Hf-Pt-Al compound HfPtAl (space group P63/mmc, #194)
functional: r2SCAN+SOC
volume per atom: 17 Å3/atom

Zr-Nb-W-Al compound ZrNbWAl9 (space group Fmm2, #42)
functional: GGA-PBEsol
bulk modulus K: 132 GPa

cobalt platinum nickel silicide (CoPt2NiSi2) (space group R3m, #160)
functional: r²SCAN
a-axis lattice constant: 3.807 angstrom
c-axis lattice parameter: 19.57 angstrom
mass per unit volume: 11.44 g/cc
average distance from each atom to its closest neighbor: 2.285 angstrom
shortest Ni–X distance (X in the first shell): 2.244 angstrom
d_max from Ni to its first coordination shell: 2.308 angstrom

LaAgCdP2 (space group P3m1)
functional: DFT-LDA
conduction-band effective mass: 0.32 m_e

TiPt2S2Se4 (space group P3m1), -1.5% biaxial strain in the (0001) plane
functional: rVV10
min. optical phonon freq. at Γ (imag. as negative): 25.57 cm⁻¹

francium barium chloride (Fr2BaCl4) (space group I4/mmm, #139)
functional: GGA-PBEsol
remark: doubtful
hole effective mass (harmonic mean over directions): 2.273 m_e

sodium lithium strontium oxide (Na3LiSr2O4) (space group Cm, #8), -2% (100) biaxial strain
functional: r2SCAN+D3(BJ)-ATM
mean electronic dielectric constant ε∞: 3.113
orientationally averaged refractive index in the long-wavelength limit: 1.764

cristobalite-type BAsO4 (space group I-4)
functional: evGW0@r2SCAN
calculated direct band gap: 8.833 eV

Sc-Mn-In compound Sc3MnIn2 (space group P4/mmm, #123)
functional: HISS
net magnetization: 0.6 Bohr magnetons per atom

B1 MgSe
functional: vdW-DF3-opt1
volume per atom: 20 Å3/atom

AgIr7 (space group P4/mmm)
functional: HSE12s+SOC
DOS near EF (about ±0.2 eV): 0.671 states/eV per atom

In4GaAlP2As4 (space group P1)
functional: HSE
enthalpy of formation: -0.4 eV atom⁻¹

MoIr (space group Cmmm)
functional: GGA-PBEsol
remark: without LO-TO splitting
highest Γ-point phonon frequency: 220 cm⁻¹

W (space group Im-3m), +0.5% uniaxial strain along [111]
functional: r2SCAN+rVV10
DOS near EF (about ±0.2 eV): 0.399 states/eV per atom
Fermi velocity averaged over the Fermi surface: 8.732 10⁵ m/s
Drude plasma energy ħω_p averaged over directions: 7.670 eV
ωp (basal plane): 7.676 eV
Drude ħω_p (c-axis component): 7.658 eV
ρ × λ (directional average): 8.672 10⁻¹⁶ Ω m²
measured: W (Im-3m): product of resistivity and mean free path = 10.1 10⁻¹⁶ Ω m² (film, by Fuchs' model, Fuchs-Sondheimer fit of resistivity against thickness); unstrained W (Im-3m): plasma energy = 6.4 eV, plasma energy = 7 eV (infrared surface-wave interferometry)

Ga7P3As2Sb2 (space group R3m)
functional: optB86b-vdW
remark: doubtful: it includes the strain energy of another functional's geometry
enthalpy of formation: -0.2 eV atom⁻¹

AlAsO4 (space group P3121)
functional: r²SCAN
enthalpy of formation: -2.2 eV atom⁻¹
measured: formation enthalpy = -1431.1 kJ/mol (298.15 K)

BaGa2Si2 (space group P-3m1)
functional: GGA-PBEsol
enthalpy of formation: -0.3 eV atom⁻¹

barium lanthanum nickel oxide (BaLaNiO4) (space group I4mm, #107)
functional: PBEsol+SOC
calculated energy gap: 0.0 eV

zinc tin oxide (ZnSnO3) (space group Amm2, #38), constrained to the ZnGeO3 lattice
functional: MACE-MPA-0 (machine-learned potential)
min. optical phonon freq. at Γ (imag. as negative): -150.7 cm⁻¹

tantalum niobium molybdenum phosphide (TaNb2MoP4) (space group P3m1, #156)
functional: GGA-PBEsol
ρ(300 K): 26 μΩ cm

In4GaAs5 (space group Imm2)
functional: GGA-PBEsol
enthalpy of formation: -0.2 eV atom⁻¹

cadmium mercury zinc telluride (Cd3HgZn2Te6) (space group Cm, #8), +1% (100) biaxial strain
functional: HISS
volume per atom: 33 Å3/atom

1T-HfSe2 (space group P-3m1), -1.2% biaxial strain in the (0001) plane
functional: r2SCAN0
calculated energy gap: 1.9 eV
measured: unstrained HfSe2 (CdI2 type, P-3m1): band gap = 1.13 eV (indirect, optical absorption)

InGa3As3P (space group Pm, #6)
functional: GGA-PBEsol
volume per atom: 23 Å3/atom